Ge3Si3N8 (space group Pm), Al substituting for Si (site 1 of 3), 1 in 6 | PBEsol | substitution energy: 1.32 eV
orthorhombic NbMoWReS$_{8}$ (space group Pmm2) | GFN1-xTB (tight binding) (remark: doubtful: it relaxed to a cell whose proportions differ from the given one's by over 8%) | mean atomic volume: 16.9 Å³/atom
Fe2Mn (space group P-3m1), (0001) surface, 6.0 Å film | PBEsol (remark: not the ground state; doubtful) | total magnetic moment per atom: 0.57 μB/atom
orthorhombic In$_{2}$BAs$_{3}$ (space group Imm2) | r²SCAN | formation energy: -0.11 eV atom⁻¹
trigonal SnO$_{2}$ (space group P$\bar{3}$m1), ultrathin sheet, 3-layer-thick film | PBE+D3(BJ) | cleaving energy: 0.35 J m-2
tetragonal InP (space group I$\bar{4}$m2), lead-on-indium substitution (Pb$_{In}$), doped at 1 in 16, biaxially strained by -0.5% in the (001) plane | PBE+D3 (remark: doubtful: it includes the strain energy of another functional's geometry) | substitution energy: 1.26 eV
hexagonal Mo$_{3}$TlSe$_{3}$ (space group P6$_{3}$/m) | r²SCAN | calculated E$_{LUMO}$ − E$_{HOMO}$: 0.000 eV
(010)-oriented orthorhombic MgZnO$_{2}$ surface (space group Cmmm), film thickness 11.6 Å | PBE | calculated band gap E$_{g}$: 0.00 eV; vs measured: MgZnO2 (alloy, P63mc): band gap = 4.5 eV (film)
Hf2Sn2S3Se5 (space group Pm) | r²SCAN | calculated E$_{LUMO}$ − E$_{HOMO}$: 0.000 eV
(110)-oriented monoclinic RuCoSi$_{4}$ surface (space group C2/m), film thickness 7.1 Å | PBEsol | electronic density of states near the Fermi level (within about 0.2 eV): 0.470 states/eV per atom
Al4Sb3As (space group P-43m) | LAK | orientationally averaged effective hole mass (harmonic average): 0.207 m_0 | polycrystalline shear modulus in the Voigt-Reuss-Hill approximation: 36.82 GPa | Hill-averaged Young's modulus: 90.73 GPa | highest zone-center phonon frequency of the computed cell: 358.8 cm-1 | AlAs–AlSb mixing energy (F$\bar{4}$3m endmembers as reference): 31.34 meV/atom
thiospinel LiTi$_{2}$S$_{4}$, neutral titanium on the lithium site (Ti$_{Li}$), 28 atoms/cell | GFN1-xTB (tight binding) | electronic density of states near the Fermi level (within about 0.4 eV): 1.285 states/eV per atom
(110)-oriented fcc Hf surface, film thickness 4.7 Å | PBEsol | average nearest-neighbor distance ⟨d$_{NN}$⟩: 2.943 angstrom | height difference between the highest and lowest nuclei in the film: 2.880 angstrom | shortest interatomic distance: 2.880 angstrom
rhombohedral MnSnCl$_{6}$ (space group R3), ultrathin sheet, number of layers: 1 | rev-vdW-DF2 | maximum site-projected spin moment: 4.400 μB
(010)-oriented monoclinic Ge$_{2}$BiSbTe$_{5}$ surface (space group Cm), film thickness 9.1 Å | PET-MAD-S 1.6 (machine-learned potential) | surface energy per unit area: 0.22 J m-2
B1 YN | WC | mean atomic volume: 14.4 Å³/atom; vs measured: volume = 14.65 Å³/atom (diffraction)
β-SrSi$_{2}$ (space group I4$_{1}$/amd), barium-on-strontium substitution (Ba$_{Sr}$), 1 out of 10 | r²SCAN | a-axis length: 4.475 angstrom | lattice parameter c: 13.84 angstrom | mean dopant–neighbour distance over the 12 closest atoms: 3.356 angstrom | lattice volume change on a per-atom basis: 1.335 %
W2Mo2Se7Te (space group P3m1), neutral Se vacancy (site 5 of 7), 36-atom cell | GFN1-xTB (tight binding) | calculated maximum bandgap in the neighbourhood of the Fermi energy: 0.421 eV | calculated E$_{LUMO}$ − E$_{HOMO}$: 0.421 eV
orthorhombic NaLi$_{3}$C$_{4}$ (space group Pmm2) | PBE | a-axis length: 3.813 angstrom | unit cell dimension b: 4.979 angstrom | lattice parameter c: 5.683 angstrom
monoclinic Cd$_{2}$SSe (space group Pm), neutral sulfur on the selenium site (S$_{Se}$) (site 4 of 4), 32-atom host supercell, chemical potentials taken from the elemental phases | PBE | energy of formation: -0.06 eV
TiMoSe4 (space group Pmma), sheet, 2 layers | PBE+D3(BJ) | calculated band gap E$_{g}$: 0.00 eV
Pt5Rh3 (space group I4/mmm), neutral Pt vacancy (next to 8 Pt and 4 Rh), 32-atom cell | PBEsol | electronic density of states near the Fermi level (within about 0.4 eV): 1.527 states/eV per atom
tetragonal LaOCl (space group P4/nmm), (100) surface, 12.4 Å film | BLYP | conduction band minimum below the vacuum level: 1.21 eV
TaNb2N3 (space group Cm) | vdW-DF-C09 | electronic density of states near the Fermi level (within about 0.4 eV): 0.105 states/eV per atom